DFT results

Br6CrCs2K (No. 225), (110) surface plane, slab thickness = 15.7 Å
functional: PBEsol
surface formation energy: 0.15 J/m^2

PdSO4 (C2/c)
functional: r2SCAN
theoretical largest gap near EF: 1.526 eV
theoretical occupied-unoccupied gap: 1.526 eV

CoRuSc2 (No. 225), (110) surface plane, slab thickness = 8.8 Å
functional: HSE12s
theoretical band gap Eg: 0.00 eV

Ca2O3Sr (No. 164), (10-10) surface plane, slab thickness = 6.0 Å
functional: HSE06
theoretical band gap Eg: 1.53 eV

zinc-blende AsIn (No. 216), Mo substituting for In (Mo_In), 1/16 substitution
functional: r2SCAN
cell parameter a: 6.092 angstrom
mean dopant–neighbour distance over the 4 closest atoms: 2.451 angstrom
relative change in volume per atom: -0.695 %

InSnI3 (R-3)
functional: HSE06
theoretical minimum vertical band gap: 2.565 eV

Nb3NiSe6 (No. 182), Co substituting for Ni (Co_Ni), 1/4 substitution
functional: PET-OMat-S (machine-learned potential)
remark: not the ground state
ΔE_sub: 0.01 eV

delafossite CuGaO2 (R-3m), Bi substituting for Ga, 14.3% Bi
functional: HSE06
theoretical largest gap near EF: 2.807 eV
theoretical occupied-unoccupied gap: 2.807 eV
lab value: undoped CuGaO2 (R-3m): band gap = 2.55 eV (powder, optical absorption)

Br6GeMn2 (No. 12)
functional: r²SCAN+rVV10
formation energy: -1.21 eV/atom

BiN2Sc4Sn (No. 187), O substituting for N (O_N), 1/8 substitution
functional: r²SCAN+D3(BJ)
DOS near EF (about ±0.4 eV): 0.440 states/eV per atom

AlCu2Hf (No. 194)
functional: r2SCAN
formation energy: -0.36 eV/atom

MoGeO2 (R-3m), (11-20) surface, 8.4 Å film
functional: HSE06
theoretical band gap Eg: 0.00 eV

TaV2 Laves phase (No. 227)
functional: r2SCAN
DOS near EF (about ±0.4 eV): 1.388 states/eV per atom

HfIn2 (No. 141), (001) surface plane, slab thickness = 6.7 Å
functional: HSE06
remark: doubtful: it includes the strain energy of another functional's geometry
surface formation energy: 1.27 J/m^2

BaHfF6 (Cmme)
functional: SCAN+rVV10
theoretical band gap Eg: 7.93 eV

FeO4V-IV, (001) surface plane, slab thickness = 7.1 Å
functional: HSE06
remark: not the ground state
highest spin magnetic moment among all atomic sites: 4.079 μ_B

Mo2SeTe3 (P2/m), As substituting for Se, 1 in 4
functional: LDA
remark: doubtful: it includes the strain energy of another functional's geometry
ΔE_sub: 1.28 eV

Pt6Ga8Ge (R-3)
functional: r2SCAN
formation energy: -0.59 eV/atom

Hf2CN4 (P-3m1), (10-11) surface, 11.3 Å film
functional: HSE06
ionisation energy: 6.22 eV

MoSeTe3W (No. 25), Br substituting for Te (Br_Te) (site 1 of 3), 1/12 substitution
functional: r²SCAN+rVV10
cell parameter a: 3.468 angstrom
b-axis length: 13.87 angstrom
c: 6.039 angstrom
mean dopant–neighbour distance over the 3 closest atoms: 2.646 angstrom
relative change in volume per atom: -1.084 %

BaCu5P2Pd (No. 123), Se substituting for P (Se_P), 1/8 substitution
functional: HSE06
DOS near EF (about ±0.4 eV): 0.171 states/eV per atom

MnCu3Te4 (P-43m), neutral O interstitial, 32-atom cell
functional: r2SCAN
DOS near EF (about ±0.4 eV): 0.528 states/eV per atom
spin polarization around the Fermi energy: 20.34 %
total magnetic moment per cell: 11.84 μ_B
highest spin magnetic moment among all atomic sites: 3.912 μ_B

Na4S3Se (No. 156)
functional: SevenNet-0 (machine-learned potential)
formation energy: -0.83 eV/atom

K2BaCd2Te4 (C2/m), (010) surface, 6.9 Å film
functional: PBEsol
theoretical band gap Eg: 0.19 eV

Al2Ti (No. 65), Si substituting for Al (Si_Al) (site 1 of 3), 1/24 substitution
functional: PBEsol
ΔE_sub: -0.24 eV

BiLuO4 (No. 15)
functional: SevenNet-l3i5 (machine-learned potential)
lowest zone-centre optic mode frequency (negative when imaginary): 79.98 cm^-1

CuOSeY (No. 129), (100) surface plane, slab thickness = 5.8 Å
functional: HSE06
surface formation energy: 0.99 J/m^2

CoNi5Pt6 (No. 123), neutral missing Pt atom (v_Pt) (next to 2 Co, 6 Ni and 4 Pt), 48-atom cell, chemical potentials of the pure elements
functional: SOGGA
remark: doubtful: it includes the strain energy of another functional's geometry
energy of formation: 2.26 eV

CoO2Pd delafossite
functional: PBEsol+DMFT
largest paramagnetic-state d-shell local moment at long times: 0.094 μ_B
largest equal-time local magnetic moment of any d shell: 1.032 μ_B

Ge6MoZr2 (No. 21)
functional: SCAN
DOS near EF (about ±0.4 eV): 0.307 states/eV per atom

CsPb2Cl5 (Immm), (100) surface, 6.5 Å film
functional: r2SCAN
ionisation energy: 6.30 eV

SrPd2Ga (P63/mmc)
functional: PBEsol
DOS near EF (about ±0.4 eV): 0.457 states/eV per atom